First-principles data

Task: estimate the r2SCAN0 result for PbO (space group P4/nmm).
Answer: calculated direct band gap 3.93 eV
Experiment gives PbO (P4/nmm) a smallest direct gap of 2.84 eV (300 K, optical absorption).

Task: estimate the LAK result for Cs3Sb2Br9 (space group P-3m1) (on the r2SCAN+rVV10 structure).
Answer: calculated direct band gap 2.14 eV
In experiments on it, the optical gap is 2.66 eV (powder, exciton absorption peak).

Q: What does PBE0 give for Ru2Si3 (space group Pbcn)?
A: The calculated direct band gap is 1.75 eV.
Experimentally, it has a band gap of 1.08 eV (orthorhombic, single crystal, from intrinsic-region resistivity, electrical resistivity).

Task: estimate the r2SCAN0 result for ferberite (WFeO4).
Answer: calculated direct band gap 3.36 eV

Q: What does r2SCANh give for Ruddlesden-Popper Sr2TiO4 (space group I4/mmm) (on the r2SCAN structure)?
A: The calculated direct band gap is 3.43 eV.

Task: estimate the HSE06 with spin-orbit coupling result for Zn2CaP2 (space group P-3m1) (on the r2SCAN structure).
Answer: calculated direct band gap 1.92 eV

Q: What does r2SCAN0 give for MnPS3 (space group C2/m) (on the r2SCAN+rVV10 structure)?
A: The calculated direct band gap is 4.07 eV.
Experimentally, it has a band gap of 3.0 eV (monoclinic).

Task: estimate the DD-RSH-CAM with spin-orbit coupling result for Bi7O5F11 (space group C2) (on the r2SCAN structure).
Answer: calculated direct band gap 6.01 eV
Experiment gives it a band gap of 4.05 eV (UV-vis diffuse reflectance).

Q: What does hybrid DFT (HSE06) give for antifluorite Mg2Ge (space group Fm-3m)?
A: The calculated direct band gap is 1.72 eV.
When Mg2Ge (Fm-3m) is measured, the smallest direct gap is 1.64 eV (antifluorite, E0 transition at k = 0, tentative assignment, electroreflectance).

Q: What does G0W0@r2SCAN give for Ba5B3O9F (space group Pnma) (on the r2SCAN structure)?
A: The calculated direct band gap is 6.62 eV.
As measured, it has an optical gap of 5.42 eV (orthorhombic, Sr5(BO3)3F type, single crystal, 80 K, optical absorption).

Task: estimate the HSEsol result for WCaO4 (space group I41/a).
Answer: calculated direct band gap 5.78 eV

Q: What does r2SCAN0 give for vacancy-ordered double perovskite SnCs2I6 (on the r2SCAN+rVV10 structure)?
A: The calculated direct band gap is 1.58 eV.